DFT results

Formula  Symmetry  Case  Method  Result  expt.
zabuyelite (CLi$_2$O$_3$)  -  -  r²SCAN  formation energy -2.02 eV/atom  formation enthalpy = -1200 kJ/mol (thermochemical compilation)
orthorhombic Ac-Ru-Al compound Ac$_2$Ru$_2$Al  #64  -  r²SCAN  calculated band gap 0.00 eV  -
chalcopyrite CuInS$_2$  #122  -  HSE  formation energy -0.64 eV/atom  formation enthalpy = -222 kJ/mol (give or take 0.034, from 902 to 1,110 K, by Knudsen-cell mass spectrometry)
cubic inverse perovskite Ba$_3$NSb  -  -  GGA-PBE  density 5.39 g/cm³; energy above competing phases 58 meV/atom; cohesive energy 3.54 eV/atom; states at Fermi level 0.06 per eV per atom  -
PdTe2  P-3m1  -  vdW-DF-cx  formation energy -0.34 eV/atom  formation enthalpy = -75.75 kJ/mol (298.15 K, solution calorimetry)
hexagonal calcium gold antimonide (CaAuSb)  #186  (10-12) facet  r2SCAN+rVV10  surface energy 0.79 J/m2  -
hexagonal barium platinum hydride (Ba$_2$Pt$_2$H)  #187  -  r²SCAN  density 8.18 g/cm³; energy above competing phases 45 meV/atom; cohesive energy 4.33 eV/atom; states at Fermi level 0.40 per eV per atom  -
YThH4  P4/mmm  -  r2SCAN+rVV10  density 7.14 g/cm³; energy above competing phases -2 meV/atom; cohesive energy 4.05 eV/atom; states at Fermi level 0.22 per eV per atom  -
trigonal Ge$_5$O$_{14}$Pb$_3$Zn  #150  -  GGA-PBEsol  calculated band gap 2.49 eV  -
monoclinic As$_2$PPd$_6$  #12  -  r²SCAN  magnetic moment 0.00 μB/atom  -
RaYbSbH  P4/nmm  -  HSE  calculated band gap 0.75 eV  -
doped Al$_3$GaAs$_3$P layer (d = 1.05 µm, N = 1·10¹⁵ cm⁻³)  -  -  GGA-PBEsol  energy above the binaries 11.5 meV per atom  -